Simulation summary

InAsS3 (Cm)
functional: HSE06 hybrid DFT
theoretical band gap: 1.54 eV

CeSiO4 (I41/amd)
functional: HSE06 hybrid DFT
theoretical band gap: 3.33 eV

Li2GeTeO6 (R3)
functional: HSE06 hybrid DFT
theoretical band gap: 5.26 eV
expt.: band gap = 4.65 eV (powder, diffuse reflectance)

Na4Sr2SiP4 (Cc)
functional: HSE06 hybrid DFT
theoretical band gap: 1.64 eV

MgZn3S4 (P-43m)
functional: HSE06 hybrid DFT
theoretical band gap: 3.51 eV
expt.: Zn0.75Mg0.25S (alloy, P63mc): band gap = 3.95 eV (film, 300 K, optical transmission)

α-RbN3 (I4/mcm)
functional: DD-RSH-CAM with spin-orbit coupling
theoretical band gap: 7.92 eV

CaPb3Te4 (Cmmm)
functional: HSE06 hybrid DFT
theoretical band gap: 1.32 eV

Ti3PbC (Cmcm)
functional: r2SCAN meta-GGA
theoretical band gap: 0.00 eV